[r2SCAN meta-GGA] Ag2As2HgMgS6 (#1), uniaxial [100] strain of -1.5%: computed band gap = 1.76 eV
[RPBE] TaZr (#65): transverse speed of sound in a polycrystal = 1.720 km/s, elastic Debye temperature = 211.0 K
[r2SCAN meta-GGA] Ge2IrPt (#26), -3.6% isotropic strain within the (010) plane: density of states within about 0.2 eV of the Fermi level = 0.147 states/eV per atom
[r²SCAN+D3(BJ)] MoS4Te4W3 (#6): lattice constant a = 5.907 Å, lattice constant b = 3.338 Å, lattice constant c = 13.55 Å, density = 7.997 g/cm³, mean distance to the nearest neighbour = 2.545 Å, β of the conventional cell = 91.45 °
[PET-MAD-S 1.6 (machine-learned potential)] Ge3Pt8Si5 (#6), -0.5% isotropic strain within the (001) plane: energy relative to the unstrained cell = 0.500 meV/atom, mean in-plane stress, positive in tension = -1.063 GPa
[optB86b-vdW] BaCaO6Ti2 (#123) (remark: doubtful): hole mass (harmonic mean over directions) = 1.225 m_e
[DFT (PBE)] cubic perovskite Br3PbRb: energy of formation = -1.34 eV per atom
[DFT (PBEsol)] Au5Sr (#191): energy of formation = -0.44 eV per atom
[PET-MAD-S 1.6 (machine-learned potential)] CHfMo4N4 (#44) (remark: without LO-TO splitting): top optical phonon = 665 cm⁻¹
[DFT (PBE)] Na3Nb2O9Ta (#164), +1% isotropic strain within the (0001) plane: strain normal to the (0001) plane = -0.918 %
[LDA (VWN)] AuMn2Zn (#123) (remark: not the ground state): computed band gap = 0.00 eV
[optB88-vdW] NbSe2, 2D slab, in-plane uniaxial ε = +1.5%, ⊥ shortest lattice translation: density of states within about 0.2 eV of the Fermi level = 0.951 states/eV per atom, energy relative to the unstrained cell = 1.960 meV/atom, uniaxial stress, positive in tension = 1.150 N/m
[GFN1-xTB (tight binding)] Al5As4InP2 (#25), (010) biaxial strain, ε∥ = +2.4%, ε⊥ = 0: energy relative to the unstrained cell = 11.19 meV/atom, mean in-plane stress, positive in tension = 3.198 GPa
[DFT (PBEsol)] CdCoF4 (#65), ferromagnetic (110) sheets with alternating magnetization: volume = 13.3 Å³ per atom
[MACE-MPA-0 (machine-learned potential)] HfO6Pb2Ti (#99), +1.6% isotropic strain within the (001) plane: volume = 13.9 Å³ per atom
[DFT (PBEsol)] O4TiZr (#119), -1.6% isotropic strain within the (001) plane: computed band gap = 2.33 eV [observed: unstrained O4TiZr (alloy, Pbcn): band gap = 3.65 eV (diffuse reflectance at room temperature)]
[EAM (force field)] NiCu2Al2 (R3m) (remark: doubtful: it relaxed to a cell whose proportions differ from the given one's by over 8%; without LO-TO splitting): top optical phonon = 276 cm⁻¹
[rigid-ion Morse (force field)] MgO2Zn (#8), -0.5% isotropic strain within the (010) plane: volume = 11.8 Å³ per atom
[LAK] Ba2NbO6Zr (#123), lattice parameters set to Sr2ZrNbO6 values: density of states within about 0.2 eV of the Fermi level = 0.254 states/eV per atom
[DFT (PBEsol)] Al2GeO4 (#227) (remark: doubtful): hole mass (harmonic mean over directions) = 1.180 m_e
[DFT (PBEsol)] ZrSnO4 (I-4m2): lowest optical phonon at the zone centre (negative if imaginary) = 138.5 cm⁻¹, mean electronic relative permittivity = 4.287, long-wavelength refractive index (mean over directions) = 2.070, birefringence (extraordinary less ordinary index) = 0.010
[DFT (PBEsol)] TiO2 (P42/mnm), on the lattice of SnO2: lowest optical phonon at the zone centre (negative if imaginary) = -322.7 cm⁻¹
[HSE06@PBE] O25P6Si5 (#148), +2.4% isotropic strain within the (0001) plane: computed band gap = 7.38 eV
[DFT (PBEsol)] Ba (#194): lowest optical phonon at the zone centre (negative if imaginary) = 21.88 cm⁻¹
[PET-MAD-S 1.6 (machine-learned potential)] HfLi8O6 (#148), under an applied pressure of 2.5 GPa: volume = 8.6 Å³ per atom
[RPBE] NbTa5 (#10), uniaxial [001] strain of +2.4% (remark: doubtful: it includes the strain energy of another functional's geometry): energy relative to the unstrained cell = -2.789 meV/atom
[PBE0] enargite-type Cu3PS4, shear strain of +6.75% between the [100] and [001] directions: computed band gap = 2.86 eV
[GFN1-xTB (tight binding)] Pt: elastic constant C11 = 198.7 GPa, elastic constant C12 = 188.9 GPa, elastic constant C44 = -15.37 GPa [observed: C11 = 347 GPa (cubic, single crystal, 298 K), C12 = 245.8 GPa (single crystal, 300 K, inelastic X-ray scattering), C44 = 76 GPa (fcc)]
[DFT (PBE)] HfN5Ti2Zr2 (#139), +1.2% isotropic strain within the (110) plane: lattice constant a = 3.169 Å, lattice constant c = 22.67 Å, density = 7.685 g/cm³, mean distance to the nearest neighbour = 2.219 Å, shortest distance from Ti to its first shell of neighbours = 2.223 Å, longest distance from Ti to its first shell of neighbours = 2.262 Å
[DFT (PBEsol)] GeSe2Sn, 2D slab, under an in-plane biaxial strain of +2.4%: computed band gap = 1.29 eV
[GFN1-xTB (tight binding)] wurtzite GaP (P63mc), -0.5% uniaxial strain along [11-20]: volume = 22.5 Å³ per atom [observed: unstrained GaP (F-43m): volume = 20.24 Å³/atom (diffraction)]
[Tersoff (force field)] Ge3Si (#115), uniaxial [001] strain of +2%: volume = 22.1 Å³ per atom